| Compound | Space group | Case | Method | Remark | Result | expt. |
|---|---|---|---|---|---|---|
| ZnMgC | P4/mmm | periodic 2/2 multilayer | PBEsol | - | bulk elastic modulus 119 GPa | - |
| Ir₇CoFe₄ | Cmmm | - | PBEsol | not the ground state | near-Fermi-level density of states (DOS, window half-width ≈ 0.4 eV) 1.247 states/eV per atom; spin polarisation near the Fermi level 2.27 %; largest single-site spin moment (m_max) 2.016 μB | - |
| α-Ti | P63/mmc | - | r²SCAN | - | near-Fermi-level density of states (DOS, window half-width ≈ 0.4 eV) 1.135 states/eV per atom | - |
| CoIn2 | I4/mcm | - | r²SCAN | doubtful | C33 234.1 GPa; C44 40.48 GPa; highest Γ-point phonon frequency of the simulation cell 236.6 cm^-1; νH 0.276; longitudinal acoustic velocity (polycrystalline average) 4.554 km/s; transverse elastic wave velocity in the polycrystal 2.533 km/s | - |
| LuScSe2 | P-3m1 | 4 + 4 superlattice | PET-MAD-S 1.6 (machine-learned potential) | - | isotropic shear modulus μ (Hill approximation) 48.76 GPa; Young's modulus (Voigt–Reuss–Hill average) 123.4 GPa; νH 0.266; longitudinal acoustic velocity (polycrystalline average) 4.561 km/s; transverse elastic wave velocity in the polycrystal 2.576 km/s; ΘD (elastic) 307.5 K | - |
| CdMo₃ | Pm-3n | - | PBEsol | - | formation energy 0.32 eV per atom | - |
| Ni₂SrGe | Pmmn | - | PET-OMat-S (machine-learned potential) | - | isotropic shear modulus μ (Hill approximation) 25.52 GPa; Young's modulus (Voigt–Reuss–Hill average) 67.01 GPa; νH 0.313; longitudinal acoustic velocity (polycrystalline average) 3.967 km/s; transverse elastic wave velocity in the polycrystal 2.069 km/s; ΘD (elastic) 256.8 K | - |
| GaAlNb₂Zr₂ | P4/nmm | periodic 2/2 multilayer | PBEsol | - | cell volume per atom 18.7 Å3/atom | - |
| TiHfI₅Br | Cm | periodic 1/1 multilayer | rev-vdW-DF2 | - | mass per unit volume 5.549 g/cc; mean NN distance 2.751 Å; unit-cell edge length a 7.063 Å; unit cell dimension b 12.48 Å; c-axis lattice parameter 6.388 Å; conventional unit cell angle β 90.46 degrees | - |
| cubic calcium titanium oxide | - | - | HSE06+BSE | - | median optical transition energy E_med 6.047 eV | - |
| GaHf₂ | I4/mcm | - | r²SCAN | - | cell volume per atom 19.5 Å3/atom | volume 19.74 Å³/atom (diffraction) |
| PtMnFe₂ | P-6m2 | - | optB88-vdW | - | formation energy 0.15 eV per atom | - |
| Cd₃Tl₃Zr | R3m | periodic 2/2 multilayer | PBEsol | - | cell volume per atom 24.7 Å3/atom | - |
| Pd3Sn | Pmmn | - | mBEEF | - | near-Fermi-level density of states (DOS, window half-width ≈ 0.4 eV) 0.397 states/eV per atom | - |
| RuK₂I₆ | Fm-3m | - | SevenNet-l3i5 (machine-learned potential) | - | cell volume per atom 40.7 Å3/atom | - |
| bismuth selenochloride | P6₃mc | - | HSE06+D3(BJ) | - | cell volume per atom 28.3 Å3/atom | - |